First-principles data

PET-OMAD-S (machine-learned potential) run on PbSi4C5 (#156) finished: elastic constant C44 = 100.0 GPa
PET-OMat-S (machine-learned potential) run on Fe2Pt3Mn3 (P-4m2) (remark: not the ground state) finished: elastic constant C44 = 95.43 GPa, Poisson's ratio (Hill average) = 0.207
MACE-MPA-0 (machine-learned potential) run on Zr5C2As3 (#166) finished: elastic constant C44 = 114.9 GPa, Poisson's ratio (Hill average) = 0.261, longitudinal speed of sound in a polycrystal = 6.234 km/s, transverse speed of sound in a polycrystal = 3.545 km/s, elastic Debye temperature = 454.8 K
PET-OMat-S (machine-learned potential) run on Li2ScVRh4 (#166) finished: elastic constant C44 = 51.07 GPa
MACE-MPA-0+D3(BJ) (machine-learned potential) run on ordered In0.5Ga0.5S (#187) finished: elastic constant C44 = 6.53 GPa, Poisson's ratio (Hill average) = 0.230
PET-OMAD-S (machine-learned potential) run on ordered Cd0.5Zn0.5Te (#115) finished: elastic constant C44 = 24.31 GPa, Poisson's ratio (Hill average) = 0.315, longitudinal speed of sound in a polycrystal = 3.393 km/s, transverse speed of sound in a polycrystal = 1.765 km/s, elastic Debye temperature = 187.1 K
SevenNet-l3i5 (machine-learned potential) run on Cu2ZnSiO4 (#164) finished: elastic constant C44 = 16.53 GPa, Poisson's ratio (Hill average) = 0.393, longitudinal speed of sound in a polycrystal = 6.058 km/s, transverse speed of sound in a polycrystal = 2.543 km/s, elastic Debye temperature = 385.7 K
PBEsol run on fcc Pt finished: elastic constant C44 = 76.95 GPa, Poisson's ratio (Hill average) = 0.395, longitudinal speed of sound in a polycrystal = 4.199 km/s, transverse speed of sound in a polycrystal = 1.752 km/s, elastic Debye temperature = 239.4 K [measured: C44 77 GPa (extrapolated to 0 K), Poisson's ratio 0.39 (298 K, annealed), longitudinal speed of sound 3.96 km/s (298 K), transverse speed of sound 1.67 km/s (polycrystal, 293 K), Debye temperature 230 K (approximate value)]
PET-OMAD-S (machine-learned potential) run on BaSrCd10 (P6/mmm) finished: elastic constant C44 = 24.67 GPa
PET-OMat-S (machine-learned potential) run on Cd2HgZnS4 (#156), P3m1 order with 30% unlike pairs finished: elastic constant C44 = 16.74 GPa, highest zone-centre vibration of the computed cell = 305.3 cm⁻¹, energy relative to the P3m1 order with 40% unlike pairs = -0.576 meV/atom
PBEsol run on wurtzite InSb (#186) (remark: doubtful) finished: elastic constant C44 = 16.23 GPa, Poisson's ratio (Hill average) = 0.300, Vickers hardness (empirical estimate) = 2.985 GPa, longitudinal speed of sound in a polycrystal = 3.492 km/s, transverse speed of sound in a polycrystal = 1.867 km/s, elastic Debye temperature = 190.5 K [measured: InSb (F-43m): longitudinal speed of sound 3.66 km/s (298 K), transverse speed of sound 1.91 km/s (293 K); InSb (sphalerite, F-43m): Poisson's ratio 0.27, Knoop hardness 2.2 GPa (25 g load); InSb (zincblende, F-43m): Debye temperature 208 K (from elastic constants, referred to 0 K)]
LDA run on Na2CdPb (F-43m) finished: elastic constant C44 = 25.51 GPa, Poisson's ratio (Hill average) = 0.305, longitudinal speed of sound in a polycrystal = 2.846 km/s, transverse speed of sound in a polycrystal = 1.507 km/s, elastic Debye temperature = 176.8 K
MACE-MPA-0 (machine-learned potential) run on V6PN2 (#162) finished: elastic constant C44 = 73.67 GPa
SevenNet-l3i5+D3(BJ) (machine-learned potential) run on Na2TaNbO6 (#146) finished: elastic constant C44 = 42.95 GPa, Poisson's ratio (Hill average) = 0.304, longitudinal speed of sound in a polycrystal = 5.810 km/s, transverse speed of sound in a polycrystal = 3.082 km/s, elastic Debye temperature = 446.9 K
MACE-MPA-0+D3(BJ) (machine-learned potential) run on ordered InTe0.5Se0.5 (#156) finished: elastic constant C44 = 7.26 GPa, Poisson's ratio (Hill average) = 0.286
GFN1-xTB (tight binding) run on hcp Ag (#194) finished: elastic constant C44 = 23.49 GPa
MACE-MPA-0 (machine-learned potential) run on In2AlSb3 (P3m1) finished: elastic constant C44 = 16.01 GPa, Poisson's ratio (Hill average) = 0.308, Vickers hardness (empirical estimate) = 2.836 GPa, longitudinal speed of sound in a polycrystal = 3.656 km/s, transverse speed of sound in a polycrystal = 1.925 km/s, elastic Debye temperature = 197.9 K
GFN1-xTB (tight binding) run on wurtzite GaP (#186) finished: elastic constant C44 = 31.51 GPa, Poisson's ratio (Hill average) = 0.264, Vickers hardness (empirical estimate) = 5.843 GPa, longitudinal speed of sound in a polycrystal = 5.704 km/s, transverse speed of sound in a polycrystal = 3.230 km/s, elastic Debye temperature = 378.6 K [measured: GaP (F-43m): Poisson's ratio 0.31 (single crystal), Knoop hardness 8.24 GPa, longitudinal speed of sound 6.32 km/s (298 K), transverse speed of sound 3.75 km/s; GaP (zincblende, F-43m): Debye temperature 450 K (0 K)]
PET-OMAD-S (machine-learned potential) run on NbSi3C4 (#156) finished: elastic constant C44 = 15.89 GPa, Poisson's ratio (Hill average) = 0.357
GFN1-xTB (tight binding) run on Sn2Ge5Si5 (#156) finished: elastic constant C44 = 27.55 GPa
rigid-ion Morse (force field) run on quartz-type GeO2 finished: elastic constant C44 = 19.82 GPa, Poisson's ratio (Hill average) = -0.124, longitudinal speed of sound in a polycrystal = 3.331 km/s, transverse speed of sound in a polycrystal = 2.482 km/s, elastic Debye temperature = 311.3 K [measured: C44 37 GPa (single crystal, Brillouin scattering), longitudinal speed of sound 4.1 km/s (α-quartz, polycrystal), transverse speed of sound 2.55 km/s (α-quartz, polycrystal); GeO2 (amorphous): Poisson's ratio 0.214 (glass); GeO2 (tetragonal, P42/mnm): Debye temperature 870 K]
PET-OMat-S (machine-learned potential) run on TiBiFe2O6 (#146) finished: elastic constant C44 = 23.42 GPa
MACE-MPA-0 (machine-learned potential) run on CuCo2Ni (#123) finished: elastic constant C44 = 123.5 GPa, Poisson's ratio (Hill average) = 0.291, longitudinal speed of sound in a polycrystal = 5.924 km/s, transverse speed of sound in a polycrystal = 3.216 km/s, elastic Debye temperature = 477.1 K
PBEsol run on NaAgSe (#129) (remark: doubtful) finished: elastic constant C44 = 16.42 GPa, Poisson's ratio (Hill average) = 0.311, longitudinal speed of sound in a polycrystal = 3.407 km/s, transverse speed of sound in a polycrystal = 1.784 km/s, elastic Debye temperature = 214.8 K
SevenNet-0 (machine-learned potential) run on ordered Mg0.8Zn0.2O (#166) finished: elastic constant C44 = 70.06 GPa, Poisson's ratio (Hill average) = 0.261, longitudinal speed of sound in a polycrystal = 7.774 km/s, transverse speed of sound in a polycrystal = 4.422 km/s, elastic Debye temperature = 684.9 K
PET-OMat-S+D3(BJ) (machine-learned potential) run on Mg6SSe3Te2 (#156) finished: elastic constant C44 = 9.82 GPa, Poisson's ratio (Hill average) = 0.378, longitudinal speed of sound in a polycrystal = 4.275 km/s, transverse speed of sound in a polycrystal = 1.891 km/s, elastic Debye temperature = 210.7 K
SevenNet-0+D3(BJ) (machine-learned potential) run on In3GaSe3S (#156) finished: elastic constant C44 = 8.21 GPa
PET-OMat-S (machine-learned potential) run on GeCuTe2 (#123) finished: elastic constant C44 = 14.60 GPa, Poisson's ratio (Hill average) = 0.327, longitudinal speed of sound in a polycrystal = 3.482 km/s, transverse speed of sound in a polycrystal = 1.764 km/s, elastic Debye temperature = 205.0 K
PET-MAD-S 1.6 (machine-learned potential) run on Ag2I3 (#167) finished: elastic constant C44 = 2.42 GPa
GFN1-xTB (tight binding) run on wurtzite GaAs (P63mc) finished: elastic constant C44 = 22.57 GPa, Poisson's ratio (Hill average) = 0.274, Vickers hardness (empirical estimate) = 4.365 GPa, longitudinal speed of sound in a polycrystal = 4.316 km/s, transverse speed of sound in a polycrystal = 2.407 km/s, elastic Debye temperature = 276.4 K [measured: GaAs (F-43m): Poisson's ratio 0.24, longitudinal speed of sound 5.12 km/s, transverse speed of sound 3.35 km/s (single crystal, 300 K, piezoelectrically active shear mode), Debye temperature 350 K; GaAs (zinc blende, F-43m): microindentation hardness 721 kgf/mm² (20 g load, PMT-3 microhardness tester)]
MACE-MPA-0+D3(BJ) (machine-learned potential) run on ordered Hf0.5Zr0.5O2 (#115) finished: elastic constant C44 = 6.46 GPa, Poisson's ratio (Hill average) = 0.383
r2SCAN run on ZnLi (#221) finished: elastic constant C44 = 50.94 GPa, Poisson's ratio (Hill average) = 0.295